Computed values

Calculations on Mg$_4$HfSnSi$_2$N$_8$ (#1) with PBEsol yield a mean electron effective mass of 0.33 electron masses.
Calculations on β-SiC with PET-OMat-S (machine-learned potential) yield an energy relative to the Cm structure of -602.8 meV/atom.
Calculations on Sn2ZrHfO6 (Pmm2) (on the lattice of Ge2ZrHfO6) with r2SCAN yield a mean electron effective mass of 0.32 electron masses.
With PBEsol, we obtain for In$_2$Ga (#63) a density of states within about 0.4 eV of the Fermi level of 0.426 states/eV per atom and an energy relative to the Fmmm order of 10.19 meV/atom.
With PET-OMat-S (machine-learned potential), we obtain for CdZn$_3$S$_3$Se (#156) (biaxial ε$_∥$ = +4.5%, (0001) plane) a lowest optical phonon at the zone centre (negative if imaginary) of 42.04 cm⁻¹.
Calculations on Ca$_2$Ag$_2$CTe (#187) with LAK (remark: doubtful) yield a density of states within about 0.2 eV of the Fermi level of 0.021 states/eV per atom.
Calculations on TiSi2O6 (C2) (+1.6% uniaxial strain along [010]) with PET-MAD-S 1.6 (machine-learned potential) yield a volume of 14.7 Å³ per atom.
With SevenNet-l3i5 (machine-learned potential), we obtain for ZrGeO$_4$ (#115) a lowest optical phonon at the zone centre (negative if imaginary) of -86.57 cm⁻¹.
Calculations on Hf$_3$Zr$_4$N$_7$ (#71) with PET-MAD-S 1.6 (machine-learned potential) yield a volume of 11.9 Å³ per atom.
With PBEsol, we obtain for MnCoFe$_6$ (#166) a volume of 10.8 Å³ per atom.
Calculations on Ruddlesden-Popper Ba2PbO4 (I4/mmm) (+1.8% shear strain between [001] and [110]) with PBE yield a lowest optical phonon at the zone centre (negative if imaginary) of 59.44 cm⁻¹, a mean electronic relative permittivity of 5.188 and a long-wavelength refractive index (mean over directions) of 2.278.
Calculations on BaSrZr$_2$O$_6$ (#25) with SevenNet-l3i5+D3(BJ) (machine-learned potential) yield a formation energy of -3.30 eV per atom.
With r2SCAN, we obtain for Cs$_2$AgSbI$_6$ (#225) a formation energy of -1.10 eV per atom.
With PET-OMAD-S (machine-learned potential), we obtain for ordered GeS$_{0.5}$Se$_{0.5}$ (#166) a shear modulus (Hill average) of 35.04 GPa, a Young's modulus (Hill average) of 89.29 GPa, an elastic constant C11 of 110.6 GPa, an elastic constant C12 of 33.72 GPa, an elastic constant C13 of 53.13 GPa and an elastic constant C33 of 91.09 GPa.
With PBE, we obtain for WTi$_3$Si$_4$ (#25) (-3% [001] uniaxial strain) a volume of 14.8 Å³ per atom.
With PBEsol, we obtain for InAl2N3 (Immm) a computed band gap of 2.48 eV.
Calculations on Ti3ReS8 (P-6m2) with PBE+D3(BJ) yield a largest spin moment on one atom of 0.140 μB.
With r2SCAN, we obtain for BaMnP$_2$O$_7$ (#2) a net magnetic moment of 0.00 μB per atom.
With PET-OMat-S (machine-learned potential), we obtain for PbSi$_9$ (#82) a lowest optical phonon at the zone centre (negative if imaginary) of 101.7 cm⁻¹.
With PBE, we obtain for TaNbS8 (P422) a lattice constant a of 5.554 Å, a lattice constant c of 6.196 Å, a density of 4.608 g/cm³ and a mean distance to the nearest neighbour of 2.273 Å.
Calculations on Cd6S3Se2Te (P3m1) with PET-MAD-S 1.6 (machine-learned potential) yield a formation energy of -0.74 eV per atom.
Calculations on PbS (#216) with GW (G0W0 from PBE) yield a computed band gap of 1.14 eV. Experimentally, PbS (NaCl type, Fm-3m) has a band gap of 0.42 eV (300 K, direct).
Calculations on CuBiSbCl (R3m) (at 1 GPa) with SCAN (remark: doubtful) yield a hole mass (harmonic mean over directions) of 0.162 m_e.
Calculations on AgInO$_2$ (#160) with PBE yield a volume of 14.7 Å³ per atom. In experiments on AgInO2 (R-3m), the volume is 14.63 Å³/atom (diffraction).